First-principles data

LDA run on scheelite-type YVO4, -2% uniaxial strain parallel to [001] finished: volume = 11 Å³ per atom; vs measured: unstrained YVO4 (I41/amd): volume 13.28 Å³/atom (diffraction)
HSE06 run on YCuTl5 in P4/mmm finished: bulk modulus B0 = 48 GPa
optB88-vdW run on hexagonal CuCo5 in P-62m finished: heat of formation = 0.1 eV per atom
r2SCAN+rVV10 run on tetragonal NbF4 in I4/mmm, -1% uniaxial strain parallel to [100] finished: lowest ω_opt(Γ) (< 0 if imaginary) = 79.81 cm^-1
PET-MAD-S 1.6 (machine-learned potential) run on triclinic BaB2SiSe6 in P1 finished: volume = 23 Å³ per atom
LDA run on trigonal Co2Sn2Si in P-3m1 finished: DOS near EF (about ±0.2 eV) = 0.600 states/eV per atom
MS0 run on orthorhombic Ti4Bi2Sb5As in Amm2, +1.2% (010) biaxial strain finished: DOS near EF (about ±0.4 eV) = 0.434 states/eV per atom
r²SCAN run on rhombohedral YZr3Co6Al2 in R3m finished: DOS near EF (about ±0.4 eV) = 0.984 states/eV per atom, highest zone-center phonon frequency of the computed cell = 418.7 cm^-1, alloy formation enthalpy from the R-3m parent compounds Zr2Co3Al and Y2Co3Al = 20.11 meV atom⁻¹
r²SCAN run on monoclinic Sr3Al2As4 in C2/c, at 0.5 GPa finished: calculated VBM–CBM gap = 1.5 eV
LDA run on trigonal NaMgCuF6 in P312 (remark: doubtful) finished: hole effective mass (harmonic mean over directions) = 5.798 m_0
HSE06 run on TiZrTaSe6 in P3m1, +1.5% biaxial strain in the (0001) plane finished: DOS near EF (about ±0.2 eV) = 0.309 states/eV per atom
HSE06 run on orthorhombic SrAl in Cmcm finished: DOS near EF (about ±0.2 eV) = 0.659 states/eV per atom, mean Fermi velocity ⟨vF⟩ = 3.968 10⁵ m/s